Computed values

When Ba2(OH)3I (space group P-62m) is calculated with r2SCAN+rVV10, the bulk modulus B is 46 GPa. We ran isotropic Eliashberg theory in r2SCAN on tetragonal NaPb4S5 (space group I4/m, no. 87) and found that its Tc (iso. Eliashberg, r2SCAN) is 2.1 K. When tetragonal Sc2RhIr (space group P4/mmm, no. 123) is calculated with r²SCAN, the heat of formation is -1.11 eV per atom. When cubic Hf3InC (space group Pm-3m, no. 221) is calculated with GGA-PBEsol, the average volume per atom is 17.8 Å³ per atom. We ran r²SCAN on ScGeS (space group P4/nmm) and found that its heat of formation is -1.32 eV per atom. When rhombohedral KNaHF (space group R3m, no. 160) is calculated with r2SCAN+rVV10, the heat of formation is -1.60 eV per atom. We ran r2SCAN+rVV10 on orthorhombic Y3Sn2Ge3 (space group Cmcm, no. 63) (wavelength: 633, thickness: 10) and found that its chroma √(a*² + b*²) is 3, its solar absorption efficiency of a flat surface is 43 %, its daylight transmittance at a film thickness of 10 nm is 28 %, its photon-energy span of the hyperbolic band is 0.00 eV and its polarised reflectance contrast ΔR at 633 nm is 9 points. We ran r2SCAN+rVV10 on TlC2O2 (space group Fmmm) (remark: without LO-TO splitting) and found that its maximum zone-center phonon frequency (no LO-TO splitting) is 1799 cm⁻¹. When tetragonal lanthanum oxide bromide (LaOBr) (space group P4/nmm, no. 129) is calculated with GGA-PBEsol, the ε∞ is 4.91, the min. optical phonon freq. (Γ point) is 92 cm⁻¹, the highest Γ-point phonon frequency including LO–TO splitting is 520 cm⁻¹ and the mean wavenumber of the polar vibrational modes is 124 cm⁻¹. When rhombohedral In2Zr(BO3)2 (space group R-3, no. 148) is calculated with r²SCAN, the CBM effective mass is 0.84 m0. When tetragonal TiO(C4O4) (space group P4, no. 75) is calculated with r2SCAN+rVV10, the theoretical Eg is 2.04 eV. When NaTaKr2F6 (space group Fm-3m) is calculated with r2SCAN+rVV10, the theoretical Eg is 6.09 eV. We ran r²SCAN on cubic NiPS (space group P2_13, no. 198) and found that its average volume per atom is 14.2 Å³ per atom. When it is measured, the volume is 14.16 Å³/atom (diffraction). We ran HSE06 on rhombohedral Os4GeSi3 (space group R3, no. 146) and found that its theoretical Eg is 1.07 eV. We ran r²SCAN on hexagonal ThBe2H2 (space group P6/mmm, no. 191) and found that its calculated density is 7.60 g cm⁻³, its E_compound − E_competing phases is 105 meV per atom, its cohesive energy per atom is 3.93 eV per atom and its electronic density of states at the Fermi level N(EF) is 0.11 per eV per atom. When paraelectric antimony sulphoiodide is calculated with rev-vdW-DF2, the calculated density is 5.20 g cm⁻³ and the E_compound − E_competing phases is -33 meV per atom. When SbSI (Pnma) is measured, the density is 5.33 g/cm³ (308 K, X-ray). When tetragonal SrPd2H3 (space group I4/mmm, no. 139) is calculated with GGA-PBEsol, the calculated density is 7.27 g cm⁻³ and the electronic density of states at the Fermi level N(EF) is 0.14 per eV per atom. We ran r²SCAN on cubic ScPd3H (space group Pm-3m, no. 221) and found that its phonon-limited resistivity at 300 K along the most conductive direction (r2SCAN) is 29.75 μΩ-cm. When cubic NaCaAlH6 (space group F-43m, no. 216) is calculated with r²SCAN, the calculated density is 1.75 g cm⁻³ and the cohesive energy per atom is 2.65 eV per atom. When tetragonal CaZnSi (space group I4_1md, no. 109) is calculated with r²SCAN, the theoretical Eg is 0.00 eV. When cubic LiLaPd2 (space group Fm-3m, no. 225) is calculated with r²SCAN, the average volume per atom is 20.5 Å³ per atom. We ran r2SCAN+rVV10 on rhombohedral caesium silver antimony iodide (Cs2AgSbI6) (space group R-3, no. 148) and found that its average volume per atom is 42.0 Å³ per atom. We ran DD-r2SCANH with spin-orbit coupling on rhombohedral strontium orthoborate (Sr3(BO3)2) (space group R-3c, no. 167) and found that its smallest vertical gap relative to the band gap Eg, both from DD-r2SCANH is 0.03 eV. We ran r2SCAN+rVV10 on trigonal LiTi2TaS6 (space group P-3m1, no. 164) and found that its average volume per atom is 17.9 Å³ per atom. When CaBe2Ge2-type LaIr2Si2 is calculated with r²SCAN, the heat of formation is -1.10 eV per atom. When rhombohedral Ag3HoS3 (space group R-3, no. 148) (temperature: 300) is calculated with Boltzmann equation in PET-OMat, on a structure that the potential relaxed and DFT didn't, the MLIP-predicted mean relative line width of the phonon modes at 300 K from the Peierls-Boltzmann equation is 46.7 %. When ZrCu2Zn (space group Fm-3m) is calculated with GGA-PBEsol, the theoretical Eg is 0.00 eV. We ran PBEsol with the coupling to phonons on tetragonal LaGeSi (space group I4_1md, no. 109) and found that its Sommerfeld constant γ is 6.42 mJ/(mol K²). We ran PBE0 on tetragonal potassium tetracyanopalladate (K2Pd(CN)4) (space group I4_1/amd, no. 141) and found that its heat of formation is -0.13 eV per atom. When rhombohedral TlScTe2 (space group R-3m, no. 166) (temperature: 600, bands: hse06, doping: 20) is calculated with r2SCAN's bands fitted to HSE06's (with spin-orbit coupling), the HSE06+SOC band gap of the bands used (negative for band overlap) is 0.36 eV. When rhombohedral K2CdGe2F12 (space group R3m, no. 160) is calculated with r²SCAN, the calculated density is 3.62 g cm⁻³, the E_compound − E_competing phases is 37 meV per atom and the cohesive energy per atom is 4.03 eV per atom. We ran BSE on r2SCAN on monoclinic K3(NO2)2I (space group C2/m, no. 12) (element: O) and found that its linear dichroism in O K-edge XAS is 8.912 Mb.